First-principles data

DFT (r2SCAN) run on Ag3Cu3Sn2 in #160, at 1.5 GPa finished: lattice parameter a = 4.514 Å, lattice constant c = 22.17 Å, volumetric mass density = 9.569 g/cm^3, mean nearest-neighbour (NN) spacing = 2.712 Å, shortest Ag–X distance (X in the first shell) = 2.661 Å, longest Ag bond length in the first coordination shell = 3.320 Å
DFT (r2SCAN) run on Sc5AlGaN7 in #160 finished: lattice parameter a = 3.122 Å, lattice constant c = 53.32 Å, volumetric mass density = 4.642 g/cm^3, mean nearest-neighbour (NN) spacing = 2.194 Å, shortest Al–X distance (X in the first shell) = 2.124 Å, longest Al bond length in the first coordination shell = 2.124 Å
r2SCAN+D3(BJ) run on C7H3IN4 in #4, at 1.5 GPa finished: lattice parameter a = 4.163 Å, b = 6.710 Å, lattice constant c = 13.00 Å, volumetric mass density = 2.500 g/cm^3, mean nearest-neighbour (NN) spacing = 1.261 Å; vs observed: C7H3IN4 (P21): a = 4.325, b = 6.907, c = 13.398 Å (100 K, X-ray diffraction, on the paper's own axes)
DFT (PBEsol) run on AgSeO3 in P21/m finished: lattice parameter a = 5.199 Å, b = 7.061 Å, lattice constant c = 6.745 Å, volumetric mass density = 6.430 g/cm^3, mean nearest-neighbour (NN) spacing = 1.891 Å, interaxial angle β in the conventional cell = 101.5 deg
rev-vdW-DF2 run on Sb2SSeTe in #12, -2% biaxial strain in the (100) plane finished: lattice parameter a = 19.95 Å, b = 4.009 Å, lattice constant c = 6.940 Å, volumetric mass density = 5.795 g/cm^3, mean nearest-neighbour (NN) spacing = 2.843 Å, shortest Te–X distance (X in the first shell) = 2.960 Å
DFT (r2SCAN) run on ZrRuFeGe in #216 finished: lattice parameter a = 6.129 Å, volumetric mass density = 9.255 g/cm^3, mean nearest-neighbour (NN) spacing = 2.654 Å
DFT (PBEsol) run on CrMnRh4Al2 in #123 finished: lattice parameter a = 4.205 Å, lattice constant c = 5.999 Å, volumetric mass density = 8.963 g/cm^3, mean nearest-neighbour (NN) spacing = 2.578 Å
DFT (r2SCAN) run on Zr3TiCo4Ge4 in #6, +0.8% uniaxial strain along [100] finished: lattice parameter a = 6.523 Å, b = 3.883 Å, lattice constant c = 7.097 Å, volumetric mass density = 7.832 g/cm^3, mean nearest-neighbour (NN) spacing = 2.477 Å, shortest Zr–X distance (X in the first shell) = 2.687 Å
DFT (r2SCAN) run on Ta5W3 in P4/mmm, -1.6% uniaxial strain along [001] finished: lattice parameter a = 3.268 Å, lattice constant c = 12.82 Å, volumetric mass density = 17.66 g/cm^3, mean nearest-neighbour (NN) spacing = 2.781 Å, shortest Ta–X distance (X in the first shell) = 2.769 Å, longest Ta bond length in the first coordination shell = 3.279 Å
r2SCAN+rVV10 run on ordered Sn0.5Ge0.5Se in #31, +1% uniaxial strain along [100] finished: lattice parameter a = 4.003 Å, b = 11.24 Å, lattice constant c = 4.534 Å, volumetric mass density = 5.688 g/cm^3, mean nearest-neighbour (NN) spacing = 2.654 Å, shortest Sn–X distance (X in the first shell) = 2.758 Å
hybrid DFT (HSE06) run on Al2TiO5 in Pnnm, +3% biaxial strain in the (010) plane finished: lattice parameter a = 8.069 Å, b = 8.007 Å, lattice constant c = 5.986 Å, volumetric mass density = 3.123 g/cm^3, mean nearest-neighbour (NN) spacing = 1.835 Å, shortest Ti–X distance (X in the first shell) = 1.774 Å; vs observed: unstrained Al2TiO5 (tialite, Cmcm): density 3770 kg/m³
DFT (r2SCAN) run on Mo4NbN4 in #87 finished: lattice parameter a = 6.770 Å, lattice constant c = 4.256 Å, volumetric mass density = 9.071 g/cm^3, mean nearest-neighbour (NN) spacing = 2.153 Å
DFT (r2SCAN) run on trigonal BaSi2 in P-3m1, -1.5% biaxial strain in the (11-20) plane finished: lattice parameter a = 4.016 Å, lattice constant c = 5.295 Å, volumetric mass density = 4.296 g/cm^3, mean nearest-neighbour (NN) spacing = 2.693 Å, shortest Ba–X distance (X in the first shell) = 3.268 Å, longest Ba bond length in the first coordination shell = 3.302 Å; vs observed: BaSi2 (high-pressure form, EuGe2 type, P-3m1): density 4.26 g/cm³; unstrained BaSi2 (P-3m1): a = 4.047, c = 5.33 Å (diffraction)
DFT (r2SCAN) run on TaV3B4 in #8, Imm2 order finished: lattice parameter a = 6.228 Å, b = 6.026 Å, lattice constant c = 4.388 Å, volumetric mass density = 8.131 g/cm^3, mean nearest-neighbour (NN) spacing = 2.028 Å
DFT (PBEsol) run on FeCo2Ni in P4/mmm finished: lattice parameter a = 3.476 Å, lattice constant c = 3.501 Å, volumetric mass density = 9.123 g/cm^3, mean nearest-neighbour (NN) spacing = 2.458 Å
DFT (PBEsol) run on Cr3Se4 in P-1, +3% biaxial strain in the (001) plane finished: lattice parameter a = 3.585 Å, b = 6.445 Å, lattice constant c = 6.585 Å, volumetric mass density = 6.098 g/cm^3, mean nearest-neighbour (NN) spacing = 2.489 Å, shortest Cr–X distance (X in the first shell) = 2.465 Å; vs observed: unstrained Cr3Se4 (monoclinic, NiAs-related, C2/m): density 5.818 g/cm³ (X-ray density, X-ray diffraction)
DFT (r2SCAN) run on Pd9AgBi2 in P4/mmm finished: lattice parameter a = 4.056 Å, lattice constant c = 12.12 Å, volumetric mass density = 12.36 g/cm^3, mean nearest-neighbour (NN) spacing = 2.825 Å, shortest Bi–X distance (X in the first shell) = 2.817 Å, longest Bi bond length in the first coordination shell = 2.959 Å
r2SCAN+D3(BJ) run on C34H42N6NiS4 in #2, at 1.5 GPa (remark: doubtful: two programs disagree under rVV10) finished: lattice parameter a = 6.504 Å, b = 8.109 Å, lattice constant c = 15.78 Å
hybrid DFT (HSE06) run on Fe3AlInSi3 in P-1, -2% biaxial strain in the (001) plane finished: lattice parameter a = 4.475 Å, b = 6.284 Å, lattice constant c = 7.673 Å, volumetric mass density = 6.677 g/cm^3, mean nearest-neighbour (NN) spacing = 2.286 Å, shortest Fe–X distance (X in the first shell) = 2.196 Å
DFT (r2SCAN) run on Ca2Ta2Ni11Pd in #139 finished: lattice parameter a = 5.336 Å, lattice constant c = 14.81 Å, volumetric mass density = 9.400 g/cm^3, mean nearest-neighbour (NN) spacing = 2.568 Å
HSE06+D3 run on C2H18CdN2O12S2 in #2, +1.6% biaxial strain in the (001) plane finished: lattice parameter a = 6.976 Å, b = 7.335 Å, lattice constant c = 7.299 Å, volumetric mass density = 2.179 g/cm^3, mean nearest-neighbour (NN) spacing = 1.176 Å, shortest O–X distance (X in the first shell) = 0.980 Å; vs observed: C2H18CdN2O12S2 (P-1): a = 6.911, b = 7.306, c = 7.363 Å (single crystal, 293 K, single-crystal X-ray diffraction, on the paper's own axes)
DFT (PBEsol) run on FePt2Ni in #47 finished: lattice parameter a = 2.676 Å, b = 3.639 Å, lattice constant c = 5.385 Å, volumetric mass density = 15.98 g/cm^3, mean nearest-neighbour (NN) spacing = 2.627 Å; vs observed: FePt2Ni (ferronickelplatinum, P4/mmm): density 15.39 g/cm³ (calculated from X-ray cell)
hybrid DFT (HSE06) run on LaTlSeTe in #187 finished: lattice parameter a = 4.509 Å, lattice constant c = 16.00 Å, volumetric mass density = 6.481 g/cm^3, mean nearest-neighbour (NN) spacing = 3.186 Å, shortest Se–X distance (X in the first shell) = 3.033 Å, longest Se bond length in the first coordination shell = 3.422 Å
DFT (PBEsol) run on LaNd2SnO in P4/mmm finished: lattice parameter a = 4.867 Å, lattice constant c = 4.991 Å, volumetric mass density = 7.896 g/cm^3, mean nearest-neighbour (NN) spacing = 2.647 Å, shortest O–X distance (X in the first shell) = 2.433 Å, longest O bond length in the first coordination shell = 2.496 Å